MgGeO$_3$ (P4mm), at p = 1 GPa
functional: PBE+D3(BJ)
remark: doubtful
m$_h$* (harmonic average over directions): 1.171 m₀

TiPbO$_2$Te (I4mm), at p = 20 GPa
functional: DFT-PBE
mean atomic volume: 15.3 Å^3/atom

AsSbS$_3$, nanosheet
functional: DFT-PBE
remark: doubtful
E$_{vac}$ − E$_{CBM}$: 5.19 eV

cubic SnSrO$_3$
functional: DFT-PBE
volumetric mass density: 6.066 g/cm3
mean nearest-neighbour (NN) spacing: 2.227 angstrom
cell length a: 4.114 angstrom
average Sr-site bond length (12 nearest neighbors): 2.909 angstrom
experimental value: SnSrO3 (orthorhombic, Pnma): density 6.56 g/cm³ (powder, X-ray density)

Ge2In2STe4 (Cm)
functional: DFT-r2SCAN
shortest S nearest-neighbour distance: 2.558 angstrom
d$_{max}$ from S to its first coordination shell: 3.358 angstrom

HfSnS2Se2 (Pm)
functional: HSEsol
calculated electronic band gap: 0.00 eV

Mn$_2$CsP$_2$ (I4/mmm), (001) in-plane biaxial strain of -0.8%
functional: DFT (LDA)
average DOS within approximately ±0.2 eV of the Fermi level: 0.628 states/eV per atom
degree of spin polarisation around E$_F$: -62.83 %
largest atomic spin magnetic moment: 1.936 μ_B
elastic strain energy: 0.968 meV per atom
half-trace of the in-plane stress tensor (compression negative): -1.069 GPa
experimental value: Mn2CsP2 (I4/mmm): ordered moment 2.94 μB (for Mn, at 3.5 K, by neutron diffraction, on a powder)

Al$_3$Ag$_2$Co$_2$ (Cm), ε_[001] = +1%, uniaxial
functional: EAM (force field)
remark: doubtful: it relaxed to a cell whose proportions differ from the given one's by over 8%
elastic strain energy: 0.748 meV per atom
uniaxial stress (tension positive): 1.534 GPa

HgZnSSe (Pmm2), (001) in-plane biaxial strain of -1.5%
functional: DFT-r2SCAN
cell length a: 3.981 angstrom
lattice parameter b: 4.030 angstrom
c-axis length: 5.983 angstrom
volumetric mass density: 6.522 g/cm3
mean nearest-neighbour (NN) spacing: 2.430 angstrom
shortest Zn nearest-neighbour distance: 2.355 angstrom

NbPCl (P-6m2), at 1.5 GPa
functional: PBE+D3(BJ)
relative volume variation: -2.642 %

PtRu (P4/mmm)
functional: RPBE
lowest Γ-point phonon frequency excluding acoustic modes (imaginary reported as negative): 148.0 cm-1

CoCuRu (Imm2), lattice fixed to that of RuIrCo
functional: DFT-PBE
calculated electronic band gap: 0.00 eV

Y$_2$GaN$_3$ (P3m1)
functional: DFT (LDA)
mean atomic volume: 15.3 Å^3/atom

Sn$_2$Ge$_3$C$_3$ (P3m1)
functional: MACE-MPA-0 (machine-learned potential)
mean atomic volume: 17.3 Å^3/atom

Ca$_4$GeBr$_4$ (P$\bar{4}$3m)
functional: DFT-PBE
mean atomic volume: 36.1 Å^3/atom

WMo3N2 (C2/m), +2% biaxial strain in the (010) plane
functional: DFT (LDA)
mean atomic volume: 12.1 Å^3/atom